r2SCAN gives the (0 1 0) face of Be2MgO3 (Cmc2_1, #36) an E_vac − E_VBM of 6.56 eV.
HSE06 gives Ir2SnBaO6 (C2/m, #12) a calculated E_gap of 2.98 eV.
r2SCAN predicts that ZnV2C MAX phase has a net magnetization of 0.00 μB/atom.
r²SCAN+rVV10 gives the (10-12) surface of Rh3InBi2 (P63/mcm) a γ_surf of 1.18 J m-2.
HSE06+D3 predicts that Bi2SrLi6Te (R3m, #160) has a V/N of 20.4 Å^3/atom.
HSE06, on the structure from r²SCAN+D4, of the electrons alone, at long wavelengths gives silicon monoselenide (Cmc2_1, #36) a HSE06 birefringence of 0.046 and a HSE06 refractive index of 3.527.
r²SCAN+rVV10 predicts that YInS2 (R-3m) has a heat of formation of -1.63 eV per atom.
r2SCAN predicts that TiScN2 (R-3m, #166) has a ρ(300 K) for 8 nm × 8 nm wire from r2SCAN of 28.8 μΩ-cm and a phonon-limited mass resistivity at 300 K of 74.4 μΩ cm g/cm³.
HSE06 gives Mg6CdO7 (R-3m) a V/N of 9.8 Å^3/atom.
HSE06 predicts that ThAsH (P-6m2, #187) (temperature: 300) has a κ_L along the highest-κ_L direction (BTE, HSE06, 300 K) of 28.22 W/(m K), a HSE06-BTE average κ_lat at 300 K with no isotope scattering of 26.89 W/(m K), a relative contribution of four-phonon processes to the scattering of heat-carrying modes at 300 K, from the Boltzmann transport equation with HSE06 of 6.7 %, a phonon mean free path at 50% cumulative lattice thermal conductivity at 300 K (BTE, HSE06) of 97.4 nm, a κ_L along a at 300 K (HSE06, BTE) of 28.22 W/(m K) and a κ_lat along the b axis at 300 K from the phonon Boltzmann equation in HSE06 of 28.22 W/(m K).
r²SCAN+rVV10 gives Zr3BiTe2 (P-62m, #189) a density of 8.26 g/cc, an energy above the convex hull of competing phases of 52 meV/atom, a cohesive energy per atom of 5.05 eV per atom and a N(E_F) of 0.66 per eV per atom.
r2SCAN predicts that Ba2Te7O16 (Cm, #8) has a V/N of 19.6 Å^3/atom.
Boltzmann equation in PET-OMat, on a structure that the potential relaxed and DFT didn't predicts that MnMg4O5 (I4/mmm, #139) (temperature: 300, grain: 20) has an off-diagonal fraction κ_OD/κ_L at 300 K (phonon Boltzmann transport, MLFF) of 4.85 %, a fractional four-phonon scattering rate Γ_4/Γ_tot of heat-carrying phonons at 300 K from the Boltzmann transport equation (BTE) using an ML interatomic potential of 8.3 %, a MLIP-BTE mean free path Λ_50 at 50% thermal conductivity accumulation at 300 K of 26.8 nm, a lattice thermal conductivity along the a axis at 300 K from the Boltzmann transport equation with a machine learning interatomic potential of 17.49 W/(m K), a lattice thermal conductivity κ_b at 300 K from BTE calculations with an ML potential of 17.49 W/(m K) and a lattice thermal conductivity κ_L in the c direction at 300 K from the phonon BTE with a machine learning interatomic potential of 11.92 W/(m K).
r²SCAN+rVV10 gives AlNOF4 (P2_1, #4) a density of 2.85 g/cc, an energy above the convex hull of competing phases of -18 meV/atom and a cohesive energy per atom of 4.60 eV per atom.
r2SCAN gives CaMgTe2O6 (P2_1/c, #14) a shear modulus of 47 GPa and a Young's modulus of 119 GPa.
HSE06 with spin-orbit coupling where it matters, at 300 K predicts that AlGaGeSiAs2 (P6_3mc, #186) has an electron density-of-states effective mass (HSE06) of 2.18 m_0.
r²SCAN+rVV10 predicts that Sr4Sb2Se (Pbam, #55) has a density of 4.28 g/cc, an energy above the convex hull of competing phases of 93 meV/atom and a cohesive energy per atom of 3.78 eV per atom.
r2SCAN predicts that TaFeRuIn (F-43m) has a heat of formation of -0.12 eV per atom.
r²SCAN+U gives Al2Fe2Sb2O9 (Pbam, #55) a net magnetization of 0.00 μB/atom.
r²SCAN+U gives NbMnO4 (P-1, #2) a heat of formation of -2.60 eV per atom.
r2SCAN gives NiSi3P4 (Pmn2_1, #31) a V/N of 17.3 Å^3/atom. When NiSi3P4 (I-42m) is measured, the volume is 17.22 Å³/atom (diffraction).
isotropic Eliashberg theory in r²SCAN gives MoZrGeC (P-6m2, #187) an isotropic Eliashberg T_c (r2SCAN) of 2.5 K.
r²SCAN+U+rVV10 gives the (0 2 1) face of WOF6 (Cm, #8) a γ_surf of 0.09 J m-2.
PBEsol predicts that the (1 1 1) face of Heusler AlHfCu2 has a γ_surf of 2.11 J m-2.
r²SCAN+U predicts that TaFe2O5 (P-1, #2) has a heat of formation of -2.28 eV per atom.
a calculation of effective masses (r²SCAN on HSE06's structure, without spin-orbit coupling) predicts that Sn2OF2 (C2/m, #12) has an energy separation between the CBM and the opposite-spin conduction band edge of 0.00 eV, a CB to CB+1 separation ΔE at the CBM k-point of 0.47 eV, a smallest energy separation to the next band among states near the valence band maximum of 0.26 eV, an effective hole mass m_h* along the direction of smallest mass of 0.86 m_0, a hole effective mass in the heaviest direction of 5.09 m_0 and a magnitude of the exchange splitting of the valence band edge of 0.00 eV.
r2SCAN predicts that ScHfN2 (I41/amd) has a shear modulus of 190 GPa and a Young's modulus of 454 GPa.
HSE06 predicts that CdTe2 (Pnnm, #58) has a calculated E_gap of 0.48 eV. In experiments on CdTe2 (Pa-3), the band gap is 1.08 eV (film, indirect gap).
r²SCAN+rVV10 predicts that the (1 1 1) face of BiNdTe (P4/nmm, #129) has a γ_surf of 0.67 J m-2.
r2SCAN gives hexagonal Pd2Ge (P-62m) a density of 10.50 g/cc, an energy above the convex hull of competing phases of -65 meV/atom, a cohesive energy per atom of 4.55 eV per atom and a N(E_F) of 0.21 per eV per atom. Experimentally, Pd2Ge (P-62m) has a density of 10.69 g/cm³ (Fe2P type, X-ray density).
r2SCAN gives Al7Mg (Fm-3m, #225) a heat of formation of 0.01 eV per atom.
PBEsol, with HSE06's band energies gives PbTl2Rb2O6 (C2/m, #12) an acoustic phonon contribution to electron resistivity (to the nearest 5%) of 0.00 %, an electron momentum scattering time of 23 fs, a mobility of electrons along the most favourable axis, calculated with full matrix elements of 130 cm2/V·s, a thermopower magnitude at an electron density of 10¹⁸ cm⁻³ from the same model of 310 uV/K, an electron density-of-states effective mass (HSE06) of 0.35 m_0 and a weighted electron mobility μ(m*_DOS/m_e)^(3/2) of 23 cm2/V·s.